{"formula": "zincblende GaSb", "case": "point defect As_Ga, 1 in 16", "expt.": "undoped GaSb (zincblende, F-43m): band gap = 0.81 eV (4 K)", "xc": "ωB97X", "calculated widest gap near the Fermi level [eV]": 3.585, "calculated gap between filled and empty levels [eV]": 3.585}
{"formula": "Sr2AuN", "sg": "No. 166", "case": "(11-20) face, 3.8 Å film", "xc": "HISS", "calculated band gap [eV]": 1.70}